formula	symmetry	system	theory	remark	result	experimental value
ZrCl4 (zirconium chloride)	P2/c	at 2 GPa	PBE+D3(BJ)	-	volume 24.6 Å³ per atom	ZrCl4 (P2/c) at ambient pressure: volume 27.82 Å³/atom (diffraction)
Ti6BSi2	P-62m	-	GGA-PBE	-	length of lattice vector a 6.789 Å; cell parameter along the c axis 3.316 Å; theoretical density 4.444 g cm⁻³; average nearest-neighbor distance 2.503 Å; shortest B–X distance (X in the first shell) 2.318 Å; longest center-to-vertex distance in the B coordination polyhedron 2.318 Å	a = 6.803, c = 3.337 Å (polycrystal, 295 K, X-ray diffraction)
Mo3InSe3	P6_3/m	-1.5% uniaxial strain along [11-20]	GGA-PBE	-	strain energy 0.472 meV atom⁻¹; σ (uniaxial, tension positive) -0.376 GPa	-
hexagonal YAlO3	P63/mmc	-	r²SCAN	doubtful: it includes the strain energy of another functional's geometry	formation enthalpy -3.53 eV per atom	YAlO3 (perovskite, Pnma): formation enthalpy -1813.4 kJ/mol (298 K)
nitratine (nitrate of soda)	-	-	GGA-PBEsol	-	volume 12.4 Å³ per atom	volume 12.48 Å³/atom (293 K, diffraction)
Si3CGe2	P3m1	-4.5% biaxial strain in the (0001) plane, other dimensions held	GGA-PBE	-	electronic DOS in a window of about ±0.2 eV centered on the Fermi energy 0.229 states/eV per atom	-
ScInGa2O6	R3	-	SevenNet-0+D3(BJ) (machine-learned potential)	-	B_0 186 GPa	-
Ag5CdSn2	Pmm2	+1% uniaxial strain along [100]	GGA-PBEsol	-	longest center-to-vertex distance in the Cd coordination polyhedron 3.128 Å; mean lateral strain ε_lat -0.440 %	-
Pb2ZrTiO6	P4mm	-	MACE-MPA-0 (machine-learned potential)	-	volume 14.7 Å³ per atom	-
wurtzite zinc monosulfide	-	started as wurtzite	PBE+D3(BJ)	-	relative energy E_rel (reference: R3m structure) 2.20 meV atom⁻¹	-
NbTa2C3	P-3m1	-	MACE-MPA-0 (machine-learned potential)	-	c44 232.9 GPa; Poisson's ratio (Hill) 0.266; longitudinal wave velocity of the polycrystalline aggregate 7.278 km/s; transverse sound velocity v_t of the polycrystalline aggregate 4.109 km/s; θ_D from the mean sound velocity 606.8 K	-
PbZrO3	Amm2	+2% biaxial strain in the (001) plane	GGA-PBEsol	-	volume 14.8 Å³ per atom	unstrained PbZrO3 (Amm2): volume 14.36 Å³/atom (diffraction)
B20 cobalt monosilicide	P2_13	+0.5% biaxial strain in the (111) plane	GFN1-xTB (tight binding)	-	lowest ω_opt(Γ) (< 0 if imaginary) 164.2 cm-1	-
rhombohedral elemental bismuth	-	-1.5% biaxial strain in the (0001) plane	r²SCAN	-	lattice strain Δd/d_0 of the (0001) planes 2.590 %	-
La2YAlO6	P3m1	-	GGA-PBE	doubtful: it includes the strain energy of another functional's geometry	formation enthalpy -3.12 eV per atom	-
Ba3ZrSn2O9	P4/mmm	-	GGA-PBE	-	volume 15.1 Å³ per atom	-
W3MoO12	P4	-	GGA-PBE	doubtful	average electron effective mass 0.24 m0	-
4H-carborundum	P6_3mc	+0.75% biaxial strain in the (0001) plane	GGA-PBE	-	strain energy 2.063 meV atom⁻¹; mean in-plane normal stress in the tension-positive convention 4.221 GPa	-
CoFe	R-3m	-	GGA-PBEsol	-	volume 10.9 Å³ per atom	CoFe (Pm-3m): volume 11.66 Å³/atom (diffraction)
K3Mn6O13	C2/m	-	r²SCAN	-	maximum spin magnetic moment on a single atom 3.160 μB	-
RuNi2Ga	Fm-3m	-	GGA-PBE	-	formation enthalpy 0.00 eV per atom	-
beta-NaFeO2-type zinc germanium dinitride	-	-1.2% biaxial strain in the (010) plane	HSE06@PBE	-	calculated min. direct gap 3.106 eV	unstrained ZnGeN2 (Pna21): band gap 3.2 eV (powder, diffuse reflectance at room temperature)
ScAlN2	P4/mmm	+3% shear strain between [100] and [001]	SCAN	-	hole effective mass (harmonic mean over directions) 0.350 m0; strain energy 6.350 meV atom⁻¹; σ_shear 6.766 GPa	-
Si2GeO6	C2	+1.5% biaxial strain in the (001) plane	rigid-ion Morse (force field)	-	strain energy 1.371 meV atom⁻¹; mean in-plane normal stress in the tension-positive convention 1.051 GPa	-